Calculated properties

* Sn8S3Se4Te in R3m: DFT-HSE06 calculated electronic band gap 0.35 eV
* CO₂ in P4₂/mnm, at 2 gigapascals: HSE06+D3 (remark: doubtful: two programs disagree under rVV10) relative volume variation -14.83 %
* Ga4AlBP6 in P3m1: optB88-vdW (remark: doubtful: the cell isn't fully relaxed) calculated electronic band gap 0.59 eV
* Ru₃Ti₄W in P4/mmm: DFT-PBEsol mean atomic volume 14.5 Å³/atom
* C₃N₃Ti₅W in P4mm: PET-MAD-S 1.6 (machine-learned potential) minimum optical phonon frequency ω_min at the Γ point (imaginary modes negative) 72.09 1/cm
* Be₃Cd₂S₃Se₂ in Imm2: r²SCAN+rVV10 calculated smallest valence-to-conduction band gap at the same k-point 2.265 eV
* Co₃GaHf₃In₂Ni₃ in Imm2: PBEsol+DMFT calculated electronic band gap 0.00 eV
* GeInLaY in Amm2: DFT-r2SCAN DOS within ~0.4 eV of E_F 0.689 states/eV per atom, maximum phonon frequency at Γ (simulation cell) 169.8 1/cm
* MgS₃Te₂Zn₄ in Imm2, -1% [100] uniaxial strain: DFT-r2SCAN (remark: without LO-TO splitting) highest-frequency Γ mode without LO–TO splitting 357 1/cm
* wolframite-type O₄ScTa, -3% [010] uniaxial strain: AK13 average electronic part of the relative permittivity 4.661, direction-averaged n(0) 2.159
* Be₂HgS₄Zn in P-42m, (001)-plane biaxial strain: +1%: DFT-HSE06 calculated smallest valence-to-conduction band gap at the same k-point 2.985 eV, strain energy per atom 1.209 meV per atom, average in-plane stress (tensile positive) 1.053 GPa
* PbZn3SSe3 in P3m1: DFT-r2SCAN mean atomic volume 25.1 Å³/atom
* As₇Ga₅In₂ in I-4m2: DFT-PBEsol minimum optical phonon frequency ω_min at the Γ point (imaginary modes negative) 39.84 1/cm, average κ_L at 300 K 15.49 W/mK, lattice thermal conductivity κ_⊥ (normal to c) at 300 K 18.13 W/mK, orientation-averaged phonon thermal conductivity at 300 K for isotopically pure material 15.60 W/mK
* CuNb₄ in Fmmm: r²SCAN+rVV10 mean atomic volume 16.7 Å³/atom
* Al₃AsSb₂ in P3m1: PET-OMat-S (machine-learned potential) shear modulus (VRH average) 30.58 GPa, isotropic Young's modulus in the Voigt–Reuss–Hill (VRH) scheme 76.88 GPa, C11 97.66 GPa, C12 32.46 GPa, C13 26.18 GPa, C33 109.9 GPa
* AlBCu₂Se₄ in I-4: SevenNet-l3i5+D3(BJ) (machine-learned potential) ΔE_f -0.34 eV per atom
* CeRbS₂ in R-3m, -1.2% [1-100] uniaxial strain: MACE-MPA-0 (machine-learned potential) strain energy per atom 0.726 meV per atom, applied uniaxial stress (σ > 0 for tension) -0.643 GPa
* Zr2FeRh in P4/mmm: DFT-r2SCAN a-axis lattice constant 3.236 Å, cell parameter along the c axis 6.501 Å, volumetric mass density 8.320 g cm⁻³, average nearest-neighbor distance 2.791 Å
* AsGe₂PRu₄Sr₂ in Amm2: DFT-HSE06 DOS within ~0.4 eV of E_F 0.330 states/eV per atom
* CaO₈S₂Sr in R-3: r²SCAN-L electron band mass 0.50 m₀
* Ga₃Ta₂Zn in R-3m: rev-vdW-DF2 mean atomic volume 15.1 Å³/atom
* GaInTi₂Zn₂ in P-6m2: OFR2 DOS within ~0.2 eV of E_F 0.340 states/eV per atom
* Co₂IrV₃ in C2/m: DFT-r2SCAN Ir–neighbour distance averaged over the 12 closest atoms 2.610 Å, Co–neighbour distance averaged over the 12 closest atoms 2.575 Å
* Ni₅Ta in Cmmm, -2.25% biaxial strain parallel to (001), zero out-of-plane strain: DFT-HSE06 calculated electronic band gap 0.00 eV
* ordered Ta₀.₂₅Nb₀.₇₅S₂ in R3m: HSE06+D3(BJ) DOS within ~0.4 eV of E_F 0.442 states/eV per atom
* AlAsIn₃N₂P in P1, -3% [001] uniaxial strain: DFT-HSE06 minimum optical phonon frequency ω_min at the Γ point (imaginary modes negative) 82.96 1/cm
* SiC in Imm2, at 10 GPa: DFT-r2SCAN mean atomic volume 10.4 Å³/atom; vs measured: SiC (R3m) at ambient pressure: volume 10.35 Å³/atom (diffraction)
* AgBa₂IO₂ in R-3m: DFT-PBEsol (remark: doubtful) hole effective mass (harmonic mean over directions) 2.385 m₀
* CaMgPSbSr in Cmc2₁: rVV10 calculated electronic band gap 0.88 eV
* Ge₃Se₃SnTe in Pm: DFT-HSE06 calculated electronic band gap 0.96 eV
* ordered Cs₀.₅Rb₀.₅Au in P4/mmm: PET-OMAD-S (machine-learned potential) K_0 16 GPa
* Al₄Ni₅Ta in P4/mmm: PET-OMat-S (machine-learned potential) (remark: without LO-TO splitting) highest-frequency Γ mode without LO–TO splitting 332 1/cm